Computed values

With HSEsol, we obtain for Na3AgAu2C6 in C2/m a longitudinal wave velocity of the polycrystalline aggregate of 4.003 km s⁻¹, a polycrystalline transverse sound velocity of 2.191 km s⁻¹ and a Debye temperature from elastic wave velocities of 277.3 K.
Calculations on the (110) Rh$_3$PtAl$_4$ surface in P4/mmm, No. 123 (4.1 Å thick film) with PBEsol yield a specific surface energy of 2.05 J m-2.
Calculations on the (001) surface of SrIrO4 in C2/c (5.1 Å film) with MACE-MPA-0 (machine-learned potential) yield a specific surface energy of 0.50 J m-2.
Calculations on a neutral La vacancy in hexagonal LaH3O3 in P63/m (28-atom cell) with LAK yield a net μ$_{spin}$ per cell of 3 Bohr magnetons and a maximum local spin moment of 0.352 Bohr magnetons.
Calculations on Ag$_2$HgGeSOTe$_2$ in P1, No. 1 with PBEsol yield a cell volume per atom of 23.1 Å³/atom.
Calculations on a neutral La vacancy (next to 3 S and 3 Te) in La8GeTe4S3 in R-3m (32-atom cell) with r²SCAN yield a mean outward relaxation of the nearest neighbours around the defect of 0.064 Å and a greatest distance moved by any host atom of 0.156 Å.
Calculations on a rhenium substitutional on germanium in Ag$_2$GeS$_3$ in Cm, No. 8 (1 out of 6) with DD-r²SCANH yield a theoretical widest gap in the density of states around E$_F$ of 1.257 eV, a theoretical gap between the highest occupied and lowest unoccupied levels of 1.257 eV, a net μ$_{spin}$ per cell of 1 Bohr magnetons and a maximum local spin moment of 0.571 Bohr magnetons. In experiments on Ag2GeS3 (Cmc21), the optical gap is 2.04 eV (extrapolated as for an indirect gap, at an unstated temperature, by diffuse reflectance, on a polycrystalline sample).
With HSE06, we obtain for the (001) surface of Co2Cu2Al in I4/mmm (14.2 Å film) (remark: doubtful) a work function φ of 4.35 eV.
Calculations on a rhenium substitutional on germanium in half-Heusler TiPtGe in F$\bar{4}$3m, No. 216 (1 out of 8) with r²SCAN yield a ΔE$_{sub}$ of 4.76 eV.
Calculations on a phosphorus substitutional on sulfur (next to 1 Mn and 2 Ni) in a sheet of MnNiS$_4$ (1 out of 24) with r²SCAN+rVV10 yield a net μ$_{spin}$ per cell of 19 Bohr magnetons and a maximum local spin moment of 3.076 Bohr magnetons.
Calculations on BC2V6 in R-3 with HSE06 yield an electronic density of states near the Fermi level (within about 0.4 eV) of 0.453 states/eV per atom.
Calculations on the (010) surface of MoSi3C4 in Cm (6.1 Å film) with PET-OMat-S (machine-learned potential) yield a specific surface energy of 2.04 J m-2.
Calculations on the (10$\bar{1}$0) CoPtCu$_4$ surface in P$\bar{3}$m1, No. 164 (6.7 Å thick film) with HSE12s yield a theoretical energy gap of 0.00 eV.
Calculations on the (11$\bar{2}$0) Pb$_2$STe surface in R3m, No. 160 (10.6 Å thick film) with PBEsol yield an E$_{vac}$ − E$_{CBM}$ of 3.52 eV.
With PET-OMat-S (machine-learned potential), we obtain for CoCuInBi in Pmc2$_1$, No. 26 a modulus of rigidity (Hill average) of 18.70 GPa, an E$_{VRH}$ of 51.60 GPa, a Poisson's ratio (Voigt–Reuss–Hill average) of 0.379, a longitudinal wave velocity of the polycrystalline aggregate of 3.109 km s⁻¹, a polycrystalline transverse sound velocity of 1.371 km s⁻¹ and a Debye temperature from elastic wave velocities of 173.8 K.
With r²SCAN, we obtain for the (010) surface of Bi3AsTe3 in P21/m (4.3 Å film) an E$_{vac}$ − E$_{CBM}$ of 4.33 eV.
With r²SCAN+rVV10, we obtain for the (10$\bar{1}$0) MgYNi$_2$Si$_2$ surface in P$\bar{3}$m1, No. 164 (13.9 Å thick film) (remark: doubtful: it includes the strain energy of another functional's geometry) a specific surface energy of 2.28 J m-2.
With PBEsol, we obtain for the (11-20) surface of VCo2NiSi5 in P3m1 (7.5 Å film) an electronic density of states near the Fermi level (within about 0.2 eV) of 0.531 states/eV per atom.
With PBEsol, we obtain for a beryllium substitutional on palladium in 1T-palladium ditelluride (1 out of 9) an electronic density of states near the Fermi level (within about 0.4 eV) of 0.440 states/eV per atom.
With HISS, we obtain for the (0001) surface of rhombohedral NdOF in R-3m (13.0 Å film) a maximum local spin moment of 2.899 Bohr magnetons.
Calculations on the (001) RhAsP surface in P2$_1$/c, No. 14 (11.0 Å thick film) with r²SCAN+rVV10 yield a work function φ of 5.02 eV.
With N12, we obtain for Ba4FeCuO4F4 in Cmmm (remark: doubtful: it includes the strain energy of another functional's geometry) an E$_{mix}$ (ref. Ba$_2$CuO$_2$F$_2$ and Ba$_2$FeO$_2$F$_2$, both I4/mmm) of -34.63 meV per atom.
With N12-SX, we obtain for a hafnium substitutional on tin in Ruddlesden–Popper Ba$_3$Sn$_2$O$_7$ (1 out of 4) a theoretical widest gap in the density of states around E$_F$ of 4.549 eV and a theoretical gap between the highest occupied and lowest unoccupied levels of 4.549 eV.
With r²SCAN+SOC, we obtain for a (110) film of PtCuAl (about 8 Å thick, with Co for the outermost Cu) an electronic density of states near the Fermi level (within about 0.2 eV) of 0.439 states/eV per atom, a maximum local spin moment of 2.115 Bohr magnetons and a maximum on-site orbital magnetic moment (absolute value) of 0.065 Bohr magnetons.
Calculations on the (001) KHgSe surface in C2/m, No. 12 (14.5 Å thick film) with WC yield an E$_{vac}$ − E$_{VBM}$ of 3.32 eV.
Calculations on the (100) Pd$_7$CuP$_2$ surface in I4/mmm, No. 139 (3.9 Å thick film) with PBEsol yield a specific surface energy of 1.44 J m-2.
With r²SCAN, we obtain for the (100) MgCoGe surface in P4/nmm, No. 129 (13.4 Å thick film) a specific surface energy of 1.52 J m-2.
With r²SCAN+SOC, we obtain for CaLa2Ru in C2/m an electronic density of states near the Fermi level (within about 0.4 eV) of 0.791 states/eV per atom.
Calculations on a neutral Ga-on-Sc antisite in Sc2In2GaN5 in Immm (30-atom cell, from the pure elements) with r²SCAN+SOC (remark: doubtful: it includes the strain energy of another functional's geometry) yield a formation enthalpy of 4.02 eV.
With optB88-vdW, we obtain for an antimony substitutional on tellurium in Mg$_3$Se$_2$Te in Cc, No. 9 (1 out of 8) (remark: doubtful: it includes the strain energy of another functional's geometry) a ΔE$_{sub}$ of 2.39 eV.
Calculations on the neutral gold vacancy (next to 3 Ge) in Ba$_4$Au$_5$Ge$_3$ in Cm, No. 8 (36-atom cell, μ$_i$ = μ$_i$(pure element)) with r²SCAN yield a formation enthalpy of 1.68 eV.
Calculations on the neutral gallium vacancy in Hf$_2$Ga$_2$Al in P4/mbm, No. 127 (40-atom host supercell) with HSE06 yield an electronic density of states near the Fermi level (within about 0.4 eV) of 0.347 states/eV per atom.